Calculated properties

Tl₂GeClBr₃ (Immm) | WC | atomic volume 32.5 Å^3/atom
TaRu (Imma) | PET-OMat-S (machine-learned potential) | atomic volume 16.2 Å^3/atom; vs expt.: TaRu (P4/mmm): volume = 15.37 Å³/atom (diffraction)
BaZrPb2O6 (P4mm) | optPBE-vdW | atomic volume 15.8 Å^3/atom
Zr₂N₂Te (Immm), +1% biaxial strain in the (001) plane | HSE06 | atomic volume 19.7 Å^3/atom
KBiNb₂O₆ (I-42m) | LDA | atomic volume 12.4 Å^3/atom
Cd₅SeTe₄ (I-4) | PBEsol+D3 | atomic volume 32.1 Å^3/atom
WTaS4 (P-6m2) | rev-vdW-DF2 | atomic volume 18.6 Å^3/atom
LiScPb₂O₆ (P-31m) | r2SCAN | atomic volume 12.7 Å^3/atom
PbBi₂Te₂Se₂ (P2/m), +3% uniaxial strain along [100] | rev-vdW-DF2 | atomic volume 32.3 Å^3/atom
Y3RuSn3Ge2 (P-62m), -0.75% uniaxial strain along [1-100] | PET-OMat-S (machine-learned potential) | atomic volume 22.7 Å^3/atom
Mn₅FeCo₆ (Cmmm) | PBEsol | atomic volume 11.1 Å^3/atom
V₂GaO₆ (C2/m) | SevenNet-l3i5 (machine-learned potential) | atomic volume 11.0 Å^3/atom
Ga4TiO8 (C2/m) | GFN1-xTB (tight binding) (remark: doubtful: it relaxed to a cell whose proportions differ from the given one's by over 8%) | atomic volume 11.5 Å^3/atom
Cu₃Ni₂ (P-3m1) | r2SCAN | atomic volume 12.4 Å^3/atom
Mn₂SbBi (R-3m) | PBEsol | atomic volume 21.5 Å^3/atom
ScIn₂GaN₄ (Cmmm) | HSE06 | atomic volume 11.5 Å^3/atom
TiCoSi (P-62m), -3% biaxial strain in the (10-10) plane | MACE-MPA-0 (machine-learned potential) | atomic volume 12.6 Å^3/atom
Ni₂Pd₄Cu₃Sn₃ (P3m1) | r2SCAN | atomic volume 14.8 Å^3/atom
Ag₅Al₄ (Immm), +2.4% biaxial strain in the (010) plane | r2SCAN | atomic volume 16.7 Å^3/atom
Al4N2AsSb (Pmm2) | PBEsol | atomic volume 16.4 Å^3/atom
Mg₃Cd₂Zn₃O₈ (Cm), at 12 GPa | WC | atomic volume 12.0 Å^3/atom
BaCa₄Te₃Se₂ (Cm), -1.2% biaxial strain in the (010) plane | HSE06 | atomic volume 31.5 Å^3/atom
PbSbSe₂I (C2/m), at 3 GPa | PBEsol | atomic volume 29.2 Å^3/atom
SbGaH6 (Fm-3m) | r2SCAN | atomic volume 13.0 Å^3/atom
D022 Mn3Ga (I4/mmm) | PBEsol (remark: not the ground state) | atomic volume 11.7 Å^3/atom
Os₅Sn₂Si (I4/mmm) | PET-OMat-S (machine-learned potential) | atomic volume 16.0 Å^3/atom
HfCoNiSi2 (Cccm) | MACE-MPA-0 (machine-learned potential) | atomic volume 13.6 Å^3/atom
Sc₄Po₃Te (Pm-3m) | mBEEF | atomic volume 27.2 Å^3/atom
zinc-blende InP | PBEsol | atomic volume 25.3 Å^3/atom; vs expt.: volume = 25.03 Å³/atom (diffraction)
VMoPd₁₀ (C2/m) | BEEF-vdW | atomic volume 15.5 Å^3/atom
InGeTe₂ (P4/mmm) | PBEsol | atomic volume 27.3 Å^3/atom
SrRhAg2F8 (I-4m2), at 4 GPa | PET-OMat-S (machine-learned potential) | atomic volume 13.5 Å^3/atom